## hexagonal BaZnSi in P6₃/mmc
PBEsol results
lowest optical phonon at the zone centre (negative if imaginary): 66.57 cm⁻¹

## hcp iridium
GFN1-xTB (tight binding) results
remark: without LO-TO splitting
highest zone-center phonon: 103 cm-1

## cubic ScHfW₄ in F4̄3m
HISS results
density of states within about 0.2 eV of the Fermi level: 0.625 states/eV per atom

## GaBiO4 in Cmmm
r2SCAN results
density: 8.021 g/cm³
mean distance to the nearest neighbour: 2.004 Å
lattice constant a: 6.566 Å
lattice constant b: 6.696 Å
lattice constant c: 3.227 Å
mean distance from the Ga site to its 6 nearest neighbours: 2.002 Å

## monoclinic HfZrTiSe₅S in Cm
rev-vdW-DF2 results
remark: doubtful: it includes the strain energy of another functional's geometry
formation energy: -1.4 eV/atom

## tetragonal Sr₂Li₂CoO₂S₂ in I4/mmm, +0.75% uniaxial strain along [001]
PBEsol results
remark: without LO-TO splitting
highest zone-center phonon: 573 cm-1

## tetragonal LaAg₂Ga₂ in I4/mmm
HSE06 results
bulk modulus: 77 GPa

## triclinic C₂ClNO in P1̄, at 3 GPa
HSE06+D3(BJ) results
lowest optical phonon at the zone centre (negative if imaginary): 86.29 cm⁻¹

## rocksalt strontium monoxide in Fm3̄m, -1.2% biaxial strain in the (110) plane
rigid-ion Morse (force field) results
volume: 17 Å³/atom
lab value: unstrained SrO (Fm-3m): volume 17.01 Å³/atom (diffraction)

## Sn2PbSi in P3m1
PBEsol results
remark: without LO-TO splitting
highest zone-center phonon: 402 cm-1

## 1T-vanadium(IV) selenide, +2% uniaxial strain along [0001]
LDA results
density of states within about 0.2 eV of the Fermi level: 0.734 states/eV per atom
mean Fermi velocity: 3.325 10⁵ m/s
largest spin moment on one atom: 0.000 μB
spin polarisation near the Fermi level: 0.19 %

## Zr4Ta4CuAu3 in I4mm
r2SCAN results
lowest optical phonon at the zone centre (negative if imaginary): 57.71 cm⁻¹

## Mg6Al2N in Fm-3m, on the lattice of Mg6In2N
WC results
density of states within about 0.2 eV of the Fermi level: 0.456 states/eV per atom

## rhombohedral CuInSiGeO₆ in R3
PBEsol results
density of states within about 0.4 eV of the Fermi level: 0.637 states/eV per atom
shear modulus (Hill average): 102.1 GPa
Young's modulus (Hill average): 259.2 GPa
elastic constant C11: 381.5 GPa
elastic constant C12: 157.4 GPa
elastic constant C13: 92.69 GPa

## Ag4PbSiS6 in Cm
mBJ results
theoretical band gap: 0.3 eV

## rhombohedral calcium hexafluoroplumbate(IV) (CaPbF₆) in R3̄
r2SCAN results
theoretical smallest direct gap: 3.494 eV